First-principles data

crystal  symmetry  case  theory  remark  volume [Å³/atom]  experiment
Fe5Al3  Im-3m  -  EAM (force field)  -  13  -
PdPtH6  R-3  +0.8% (10-10) biaxial strain  SevenNet-l3i5 (machine-learned potential)  -  9  -
B20 cobalt monosilicide  -  uniaxial strain ∥ [110]: -2.4%  GGA-PBEsol  -  10  -
CaMn2As2  P21/m  -  GGA-PBEsol  doubtful  17  -
Cd4MgBeSe5Te  Cm  -  r²SCAN  -  27  -
BaCd3Se4  P6_3/mmc  -  r²SCAN  -  26  -
vanadium(III) fluoride (VF3)  Pm-3m  -  r²SCAN  -  14  VF3 (R-3c): volume = 12.95 Å³/atom (diffraction)
NaNbO3  P4mm  -  TPSSh  -  12  NaNbO3 (Pbcm): volume = 11.88 Å³/atom (diffraction)
Sc2ZrS4  Cmmm  -  WC  -  19  -
K2CdSnS3Se  Cm  -  HSE  -  29  -
InAl3PSb3  R3m  -  OFR2  -  28  -
BaSe2S  P-42_1m  uniaxial strain ∥ [100]: -3%  GGA-PBEsol  -  26  -
CaZnIn  C2/m  -  HSE  -  24  -
MgY2Ag  Fm-3m  -  AM05  -  25  -
antifluorite lithium telluride  -  -  GGA-PBEsol  -  22  volume = 22.93 Å³/atom (diffraction)
LiCuGa2Se4  I-42m  uniaxial strain ∥ [100]: +1%  BEEF-vdW  -  24  -